CuAuMnGeSe4 (space group I-4) by HSE06 (remark: doubtful) -> calculated energy gap 0.56 eV
BP (space group P-6m2) by MS2 -> formation energy 1.01 eV per atom [observed: BP (phase not stated): formation enthalpy -27.6 kcal/mol (298 K, crystalline, fluorine bomb calorimetry)]
TaW2 (space group Cmme) by HSE06 -> density of states N(E) averaged over approximately E_F ± 0.2 eV 0.450 states/eV per atom
NaGaAs (space group C2/m), sheared by +3.38% between the [001] and [010] axes by PBEsol+D3 -> calculated E_g^dir 0.423 eV
Hf4ZnO2S (space group P-6m2) by r2SCAN -> atomic volume 14.8 A^3/atom
TiMo3 (space group Immm) by LDA (VWN) -> calculated energy gap 0.00 eV
HfTiIr2Cu2Ga2 (space group P-4m2) by HSE06 -> calculated energy gap 0.00 eV
HfZr3STe7 (space group P3m1) by rVV10 -> atomic volume 30.3 A^3/atom
CGe2Si5 (space group R3m) by r2SCAN+SOC -> density of states N(E) averaged over approximately E_F ± 0.2 eV 0.058 states/eV per atom
ordered Sc0.75In0.25N (space group I4/mmm), +2% [001] uniaxial strain by HLE17 -> calculated E_g^dir 1.090 eV
ZnPSe3 (space group R-3) by r2SCAN+D3(BJ) -> orientationally averaged effective hole mass (harmonic average) 0.627 m₀, maximum zone-centre vibrational frequency of the computational cell 483.8 1/cm
NbVRh2Pt2Zn2 (space group C222) by PBEsol -> atomic volume 14.1 A^3/atom
antifluorite Li2S (space group Fm-3m) by r2SCAN -> formation energy -1.54 eV per atom [observed: formation enthalpy -440 kJ/mol (298 K, thermochemical tables)]
ordered AlP0.8Sb0.2 (space group I-4), under biaxial strain of -4.5% in the (001) plane by r2SCAN -> energy difference ΔE with respect to the unstrained lattice 39.01 meV atom⁻¹, mean biaxial stress (tension positive) -6.628 GPa
Y4Te3SeS3 (space group C2) by DD-RSH-CAM -> calculated energy gap 2.33 eV
MgSiPAs (space group I212121) by GLLB-SC -> m_e* 0.36 m₀
chalcopyrite CuAlS2 by PET-OMat-S (machine-learned potential) -> lattice thermal conductivity (κ_xx + κ_yy + κ_zz)/3 at 300 K 4.735 W/(m·K), lattice thermal conductivity perpendicular to the c axis at 300 K 4.641 W/(m·K), phonon thermal conductivity along the c-axis at 300 K 4.924 W/(m·K), average κ_L at 300 K (isotopically pure) 4.751 W/(m·K)
Sc2AlF9 (space group P-3m1) by r2SCAN -> calculated energy gap 7.14 eV
Ga2B4As3Sb3 (space group P3m1), ε_biax = +2% in the (0001) plane, all other strains zero by PET-OMat-S (machine-learned potential) -> lowest zone-center optical phonon frequency (negative if imaginary) 45.44 1/cm
TaNb2RuN4 (space group Pmm2) by PET-OMAD-S (machine-learned potential) -> atomic volume 10.4 A^3/atom
NbAl (space group P63/mmc) by r2SCAN -> elastic Debye temperature θ_D 447.6 K
Cd2Au3Si (space group R-3m) by HSE06 -> atomic volume 18.4 A^3/atom
Cd2Ge2P3Sb (space group C2) by LDA -> formation energy -0.03 eV per atom
Ti2HfNbC4 (space group P4mm), fixed Ti2TaNbC4 cell by LDA -> density of states N(E) averaged over approximately E_F ± 0.2 eV 0.253 states/eV per atom
CsMgZnBO3Br2 (space group R3) by SevenNet-l3i5 (machine-learned potential) (remark: without LO-TO splitting) -> highest-frequency Γ mode without LO–TO splitting 1207 1/cm
Mg2LaPd2 (space group I4/mmm) by vdW-DF-cx -> calculated energy gap 0.00 eV
BaTa2P2 (space group I4/mmm), fixed BaV2P2 cell by r2SCAN -> calculated energy gap 0.00 eV
ordered Hf0.5Ti1.5Pd (space group P4mm) by PBEsol -> bulk modulus K 153 GPa
Ca4BiTeSBr (space group I-4m2) by PBEsol (remark: doubtful) -> ⟨ε_∞⟩ 7.358, directionally averaged long-wavelength refractive index 2.713
CsNaLiP (space group R3m) by PET-OMAD-S+D3(BJ) (machine-learned potential) -> atomic volume 27.2 A^3/atom
Sr2Mg4Bi3Sb (space group Amm2) by PET-OMAD-S (machine-learned potential) -> polycrystalline transverse sound velocity 1.245 km/s, elastic Debye temperature θ_D 135.1 K
Ti4PtAg (space group P4/mmm) by EAM (force field) (remark: doubtful: it relaxed to a cell whose proportions differ from the given one's by over 8%) -> atomic volume 17.3 A^3/atom